DFT results

| compound | symmetry | system | theory | remark | computed bandgap energy [eV] | experimental value |
|---|---|---|---|---|---|---|
| GaAl6P4As3 | R3m, no. 160 | - | TASK | - | 2.27 | - |
| Ga2AlP2As | P3m1, no. 156 | - | DSH | - | 2.24 | - |
| CaScPt2Ga2 | P-3m1, no. 164 | at the lattice parameters of SrScPt2Ga2 | r2SCAN+rVV10 | - | 0.00 | - |
| AlB3N4 | P-4m2, no. 115 | under uniaxial strain of +3% in the [110] direction | vdW-DF3-opt1 | - | 3.14 | - |
| PdPtAgAl | I4/mmm, no. 139 | - | LDA | - | 0.00 | - |
| Ag2Ru5 | I4/mmm, no. 139 | at the lattice parameters of Ag2Cu5 | r2SCAN | - | 0.00 | - |
| ZnIn2S2Se2 | P1 | - | HSE06 | - | 2.19 | - |
| Ti4GaC2Se | P-6m2, no. 187 | - | LDA | - | 0.00 | - |
| TaNbN2 | Pmc21 | - | optB88-vdW | - | 0.00 | - |
| PtRu | R-3m | on the lattice of PtCu | LDA | - | 0.00 | - |
| zinc-blende aluminum phosphide | F-43m, no. 216 | - | HSE06 | - | 2.28 | band gap = 2.5 eV |
| Sr2YAgF8 | I4/mmm | - | DD-RSH-CAM | - | 9.13 | - |
| SrI2 (strontium iodide) | P-62m, no. 189 | - | mBEEF | - | 4.10 | - |
| In2Ga2AsSb3 | Pm, no. 6 | - | MS2 | - | 0.00 | - |
| Hf2SnGeO8 | C222, no. 21 | - | GW (G0W0 from PBEsol) | - | 4.82 | - |
| Cs2P2SO5 | Imm2, no. 44 | - | PBEsol | - | 4.10 | - |
| Mg5ZnTe6 | P-31m | - | SG4 | - | 0.00 | - |
| Ti2VZn | Cmmm, no. 65 | - | r2SCAN | - | 0.00 | - |
| Rb2SrMgSb2 | P-4m2, no. 115 | at the lattice parameters of Rb2CaMgSb2 | HSE06 | - | 1.76 | - |
| MgCu2In2S5 | Cm, no. 8 | +4.5% (010) biaxial strain, out-of-plane dimension fixed | HSE06 | doubtful: this method may have relaxed the cell to another structure than the given one | 1.19 | - |
| Hf2TaTiN2 | Amm2 | - | r2SCAN | - | 0.00 | - |
| CaZnSe2 | R-3m, no. 166 | - | r2SCAN | - | 2.08 | - |
| KInS2 | P3m1, no. 156 | - | LDA | - | 1.39 | - |
| RbKO | P42/mmc, no. 131 | - | MS-B86bl | - | 1.72 | - |